Computed values

Rb2Te3 in Cmc21 | r²SCAN | net magnetic moment: 0.00 μB per atom
EuSnBr4 in R-3m, No. 166 | r²SCAN+rVV10 | volume: 34.6 Å³ per atom
PbLaO2Cl in P21/m, No. 11 | r²SCAN | formation energy: -2.58 eV per atom
Rb2CrSe2 in Immm | r²SCAN+rVV10 | largest atomic moment: 3.50 μB | magnetisation: 0.00 T | lead of parallel spins over the best other order: -2 meV per magnetic atom
dicobalt trioxide in R-3c, No. 167 | HSE06 | calculated least direct gap: 3.74 eV
RaCuP in P63/mmc, No. 194 | r²SCAN+rVV10 | volume: 24.4 Å³ per atom
NaCdP in Pnma, No. 62 | r²SCAN | mean electron effective mass: 0.08 electron masses
Li4BeP2 in R3m, No. 160 | HSE06 | net magnetic moment: 0.00 μB per atom
sodium metatantalate in R3c, No. 161 | r²SCAN | density: 7.07 g/cm³ | energy above competing phases: -53 meV/atom | cohesive energy: 6.41 eV/atom [measured: NaTaO3 (perovskite type, Pnma): density 7.119 g/cm³ (X-ray cell volume)]
Na2PbSnF6 in R3 | r²SCAN | volume: 15.8 Å³ per atom
barium calcium tungsten oxide in I4/m, No. 87 | r²SCAN+rVV10 | volume: 14.7 Å³ per atom [measured: volume 14.76 Å³/atom (diffraction)]
ZnGa in Pnma, No. 62 | r²SCAN | volume: 16.6 Å³ per atom
Li2RhGa in F-43m, No. 216 | isotropic Eliashberg theory in PBEsol | superconducting temperature by isotropic Eliashberg theory: 0.0 K
chalcopyrite zinc tin diphosphide | HSE06 with spin-orbit coupling | spin splitting at the conduction edge in HSE06: 0.000 meV | band gap with spin-orbit coupling in HSE06: 1.71 eV | spin splitting at the valence edge in HSE06: 0.000 meV | split-off energy of the valence edge in HSE06: 0.104 eV | Rashba coefficient of the conduction edge in HSE06: 0.01 eV Å | Rashba coefficient of the valence edge in HSE06: 0.01 eV Å [measured: band gap 1.45 eV (chalcopyrite, 300 K, direct, undoped)]
LuSiCl in P4/nmm, No. 129 | a learned potential, on a structure that the potential relaxed and DFT didn't | volume by a learned potential, on a structure that it relaxed and DFT didn't: 19.10 Å³ per atom | formation energy by a learned potential, on a structure that it relaxed and DFT didn't: -1.365 eV per atom | energy above rivals by a learned potential, on a structure that it relaxed and DFT didn't: 162 meV per atom
ZrIBr in P-6m2 | r²SCAN+rVV10 | volume: 27.9 Å³ per atom
K3TbF6 in R3, No. 146 | r²SCAN | hydrostatic piezoelectric coefficient: 5.9 pC/N | least principal strain coefficient in a field along the polar axis: -3.3 pC/N | largest piezoelectric shear coefficient: 11.9 pC/N | largest coupling of a shear thickness vibration: 2.9 %
Ca2ScSbO6 in Fm-3m | r²SCAN+rVV10 | lowest optical vibration at Γ: -228 cm⁻¹ | highest vibration at Γ, with the longitudinal shift: 882 cm⁻¹
CsAu3 in P-62m | r²SCAN | density: 9.41 g/cm³ | energy above competing phases: 7 meV/atom | cohesive energy: 3.00 eV/atom | states at Fermi level: 0.27 per eV per atom
delafossite copper scandium oxide in R-3m, No. 166, temperature: 300, bands: hse06, carriers: holes, doping: 19 | derived from HSE06 and from r²SCAN's bands fitted to HSE06's (with spin-orbit coupling) | calculated band gap with spin-orbit coupling: 3.62 eV [measured: optical gap 3.88 eV (3-layer polytype, powder, UV-vis absorption spectra)]
Nb2AlCH in P63mc, No. 186 | a learned potential, on a structure that the potential relaxed and DFT didn't | volume by a learned potential, on a structure that it relaxed and DFT didn't: 12.02 Å³ per atom | formation energy by a learned potential, on a structure that it relaxed and DFT didn't: -0.409 eV per atom | energy above rivals by a learned potential, on a structure that it relaxed and DFT didn't: 129 meV per atom
Cs2KTlF6 in Fm-3m | HSE06 | calculated least direct gap: 6.08 eV
SrSn2Bi2 in R-3m, No. 166 | r²SCAN | plasmonic quality −ε1/ε2 at 532 nm: 0.00 | reflectance at 532 nm: 61 % | transmittance of daylight through a film 10 nm thick: 12 %
Zr2NbMoHg in I4mm, No. 107 | r²SCAN+rVV10 | volume: 19.6 Å³ per atom
Ca2Al3O6 in I-43m, No. 217 | HSE06 | calculated band gap: 1.79 eV
rubidium lead trifluoride in R3c, No. 161 | r²SCAN+rVV10 | formation energy: -2.71 eV per atom
UNbVO8 in P-1, No. 2 | r²SCAN+rVV10 (remark: without LO-TO splitting) | highest zone-center phonon frequency: 976 cm⁻¹
PdSCl2 in P-1, No. 2 | r²SCAN+rVV10 | calculated band gap: 1.58 eV
Nb3H in I-4m2 | r²SCAN | volume: 14.3 Å³ per atom
K2Pd5Se6 in P-3m1, No. 164 | r²SCAN | formation energy: -0.59 eV per atom
Li2LuNi in Cmcm | r²SCAN | volume: 20.1 Å³ per atom
MgIn2Se2S2 in R-3m, No. 166 | r²SCAN+rVV10, averaged at 300 K | mean hole mass: 2.72 mₑ